Calculated properties

Cu2ReMoO6 (R-3)
functional: DFT-PBE
ΔHf: -1.20 eV atom⁻¹

MnCoNi6 (P4/mmm)
functional: DFT (LDA)
ΔHf: 0.01 eV atom⁻¹

MgZn5O6 (Cm)
functional: DFT-r2SCAN
remark: doubtful: it includes the strain energy of another functional's geometry
ΔHf: -1.87 eV atom⁻¹

Tl2PdCl4 (P4/mmm)
functional: DFT-PBEsol
ΔHf: -0.82 eV atom⁻¹

NbMoO5 (I4mm)
functional: revTPSS
remark: doubtful: it includes the strain energy of another functional's geometry
ΔHf: -2.05 eV atom⁻¹

TiTaC2 (P4/mmm)
functional: DFT-PBE
ΔHf: -0.87 eV atom⁻¹

Nd2Co4Sn2Ge3 (Cmcm)
functional: DFT-PBE
ΔHf: -0.33 eV atom⁻¹

wurtzite SiGe (P63mc)
functional: optB86b-vdW
remark: doubtful: it includes the strain energy of another functional's geometry
ΔHf: 0.04 eV atom⁻¹

NbMoO4 (C2/m)
functional: DFT-r2SCAN
ΔHf: -2.38 eV atom⁻¹

InB3N4 (Imm2)
functional: PET-MAD-S 1.6 (machine-learned potential)
remark: doubtful: it includes the strain energy of another functional's geometry
ΔHf: -0.18 eV atom⁻¹

ordered Ge0.875Si0.125 (P3m1)
functional: MACE-MPA-0 (machine-learned potential)
ΔHf: 0.01 eV atom⁻¹

Ga3PAsSb (P3m1)
functional: DFT-PBE
remark: doubtful: it includes the strain energy of another functional's geometry
ΔHf: -0.23 eV atom⁻¹

Ir3Ni5 (Cmm2)
functional: PET-OMat-S (machine-learned potential)
ΔHf: 0.01 eV atom⁻¹

AuCu3-type LaSn3
functional: DFT (LDA)
ΔHf: -0.65 eV atom⁻¹
measured: formation enthalpy -253.6 kJ/mol

EuW4Si2 (Pnnm)
functional: PBE+U
ΔHf: 0.05 eV atom⁻¹

HfNbTiN3 (P3m1)
functional: DFT-PBE
remark: doubtful: it includes the strain energy of another functional's geometry
ΔHf: -1.44 eV atom⁻¹

Sn2Si4C5Ge (Pm)
functional: DFT-r2SCAN
ΔHf: 0.18 eV atom⁻¹

ordered Zr0.5Ti0.5O2 (P2_1)
functional: PW91
remark: doubtful: it includes the strain energy of another functional's geometry
ΔHf: -3.28 eV atom⁻¹
measured: ZrTiO4 (orthorhombic alpha-PbO2 type, disordered, Pbcn): formation enthalpy -2015 kJ/mol, or -3.481 eV/atom (powder, 298 K, oxide-melt solution calorimetry with tabulated oxide enthalpies)

InNaO (P4/mmm)
functional: MS2
remark: doubtful: it includes the strain energy of another functional's geometry
ΔHf: -0.99 eV atom⁻¹

Ga4Te2SeS (P3m1)
functional: PBEsol+D3(BJ)
ΔHf: -0.40 eV atom⁻¹

BiTiO3 (R-3c)
functional: WC
remark: doubtful: it includes the strain energy of another functional's geometry
ΔHf: -2.09 eV atom⁻¹

Li3NO4 (Pnma)
functional: MACE-MPA-0+D3(BJ) (machine-learned potential)
ΔHf: -1.36 eV atom⁻¹

Sb2CO5 (Imm2)
functional: SevenNet-0+D3(BJ) (machine-learned potential)
ΔHf: -1.24 eV atom⁻¹

WCo2Cu (P3m1)
functional: DFT-r2SCAN
remark: doubtful: it includes the strain energy of another functional's geometry
ΔHf: 0.34 eV atom⁻¹